Simulation summary

Within GGA-PBE, K2FeF6 (space group Fm-3m) is found to have a highest magnetic moment on any atom of 1.59 Bohr magnetons, a magnetisation μ_0M of 0.16 T and an absolute spin polarisation at the Fermi level of 100 %.

Within r2SCAN+U+rVV10, Rb3FeCl5 (space group Cmcm) is found to have a highest magnetic moment on any atom of 3.54 Bohr magnetons, a magnetisation μ_0M of 0.00 T and a ferromagnetic stabilization energy relative to the lowest competing magnetic order of -4 meV per magnetic atom.

Within r2SCAN meta-GGA, Zr2Fe3Ga (space group P63/mmc) is found to have a highest magnetic moment on any atom of 2.45 Bohr magnetons, a magnetisation μ_0M of 0.00 T, an absolute spin polarisation at the Fermi level of 0.0 % and a ferromagnetic stabilization energy relative to the lowest competing magnetic order of -22 meV per magnetic atom.

U4BN3 (space group R-3m) was studied in r2SCAN meta-GGA, where its highest magnetic moment on any atom equals 1.30 Bohr magnetons, its magnetisation μ_0M equals 0.00 T, its absolute spin polarisation at the Fermi level equals 0.0 % and its ferromagnetic stabilization energy relative to the lowest competing magnetic order equals -7 meV per magnetic atom.

Cu2Mn3O8 (space group C2/m) was studied in r2SCAN meta-GGA, where its highest magnetic moment on any atom equals 2.50 Bohr magnetons, its magnetisation μ_0M equals 0.00 T and its ferromagnetic stabilization energy relative to the lowest competing magnetic order equals -2 meV per magnetic atom.

spinel MnCr2S4 (space group Fd-3m) was studied in HSE06 hybrid DFT, where its highest magnetic moment on any atom equals 4.30 Bohr magnetons, its magnetisation μ_0M equals 0.98 T and its ferromagnetic stabilization energy relative to the lowest competing magnetic order equals 5 meV per magnetic atom. Experimentally, MnCr2S4 (Fd-3m) has an ordered moment of 4.7 μB (powder, for Mn, 4.2 K, neutron diffraction) and a saturation moment per atom of 0.186 μB (spinel, low temperature, canted Mn sublattice).

NiUF6 (space group R-3) was studied in r2SCAN+rVV10, where its highest magnetic moment on any atom equals 1.71 Bohr magnetons, its magnetisation μ_0M equals 0.00 T and its ferromagnetic stabilization energy relative to the lowest competing magnetic order equals -9 meV per magnetic atom.

Within r2SCAN+U, NiTeO4 (space group P21/c) is found to have a highest magnetic moment on any atom of 1.71 Bohr magnetons, a magnetisation μ_0M of 0.00 T and a ferromagnetic stabilization energy relative to the lowest competing magnetic order of -16 meV per magnetic atom.

Cs3CoFe3O8 (space group P1) was studied in r2SCAN+U, where its highest magnetic moment on any atom equals 3.65 Bohr magnetons, its magnetisation μ_0M equals 0.00 T and its ferromagnetic stabilization energy relative to the lowest competing magnetic order equals -478 meV per magnetic atom.

Within r2SCAN meta-GGA, NiWN2 (space group P63/mmc) is found to have a highest magnetic moment on any atom of 1.37 Bohr magnetons, a magnetisation μ_0M of 0.00 T and a ferromagnetic stabilization energy relative to the lowest competing magnetic order of -93 meV per magnetic atom.

Li2FeF6 (space group P42/mnm) was studied in r2SCAN+U, where its highest magnetic moment on any atom equals 3.32 Bohr magnetons, its magnetisation μ_0M equals 0.00 T and its ferromagnetic stabilization energy relative to the lowest competing magnetic order equals -1 meV per magnetic atom.

Mg2Co3O5 (space group P-1) was studied in r2SCAN+U, where its highest magnetic moment on any atom equals 2.61 Bohr magnetons, its magnetisation μ_0M equals 0.73 T and its ferromagnetic stabilization energy relative to the lowest competing magnetic order equals -25 meV per magnetic atom.

FeTa4Te4 (space group Cccm) was studied in r2SCAN+rVV10, where its highest magnetic moment on any atom equals 1.42 Bohr magnetons, its magnetisation μ_0M equals 0.00 T and its absolute spin polarisation at the Fermi level equals 0.0 %.

Within r2SCAN meta-GGA, CoPtH2 (space group R-3m) is found to have a highest magnetic moment on any atom of 1.50 Bohr magnetons, a magnetisation μ_0M of 0.00 T, an absolute spin polarisation at the Fermi level of 0.0 % and a ferromagnetic stabilization energy relative to the lowest competing magnetic order of -262 meV per magnetic atom.

Within GGA-PBE, Heusler Ni2MnSb is found to have a highest magnetic moment on any atom of 3.55 Bohr magnetons, a magnetisation μ_0M of 0.83 T, an absolute spin polarisation at the Fermi level of 12 % and a ferromagnetic stabilization energy relative to the lowest competing magnetic order of 44 meV per magnetic atom. Experiment gives it a saturation moment per atom of 0.925 μB (low-temperature magnetization).

Within r2SCAN meta-GGA, CdCr2SeS3 (space group Imm2) is found to have a highest magnetic moment on any atom of 2.83 Bohr magnetons, a magnetisation μ_0M of 0.50 T and a ferromagnetic stabilization energy relative to the lowest competing magnetic order of 8 meV per magnetic atom.